{"compound": "Au2SiSe3", "space_group": "Cmc21", "system": "on the lattice of Au2SiS3", "method": "rVV10", "calculated smallest direct gap [eV]": 0.883}
{"compound": "orthorhombic strontium peroxide", "space_group": "Immm", "system": "+2% [100] uniaxial strain", "method": "DFT-r2SCAN", "calculated smallest direct gap [eV]": 2.781}
{"compound": "tetragonal Fr2AsCl5", "space_group": "I4mm", "system": "+0.75% (001) biaxial strain", "method": "DFT-PBEsol", "calculated smallest direct gap [eV]": 3.325}
{"compound": "tetragonal KRbH2F4", "space_group": "I422", "method": "DD-r2SCANH+SOC", "calculated smallest direct gap [eV]": 13.02}
{"compound": "monoclinic ordered Sc0.5Ga0.5N", "space_group": "C2/m", "method": "DFT-r2SCAN", "calculated smallest direct gap [eV]": 1.829}
{"compound": "monoclinic BeCuInSe3", "space_group": "Cm", "system": "same cell size and shape as BeCuGaSe3", "method": "DFT-HSE06", "calculated smallest direct gap [eV]": 1.699}
{"compound": "rhombohedral CdZnSSe", "space_group": "R3m", "measured": "Cd0.5Zn0.5S0.5Se0.5 (wurtzite, P63mc): band gap 2.43 eV (film, 300 K, optical transmission)", "method": "DFT-PBEsol", "calculated smallest direct gap [eV]": 1.064}
{"compound": "rhombohedral Sc2GaAl2N5", "space_group": "R3m", "system": "same cell size and shape as Sc2InAl2N5", "method": "DFT-HSE06", "calculated smallest direct gap [eV]": 2.781}
{"compound": "cubic Cs2NaAlCl6", "space_group": "Fm-3m", "method": "DFT-HSE06", "calculated smallest direct gap [eV]": 5.535}
{"compound": "tetragonal krypton dichloride", "space_group": "P42/mnm", "method": "rVV10", "calculated smallest direct gap [eV]": 2.611}
{"compound": "trigonal SnSi5C6", "space_group": "P3m1", "method": "DFT-PBEsol", "calculated smallest direct gap [eV]": 2.357}
{"compound": "CsMgBr3", "space_group": "P63/mmc", "system": "on the lattice of CsMgCl3", "method": "DFT-HSE06", "calculated smallest direct gap [eV]": 5.613}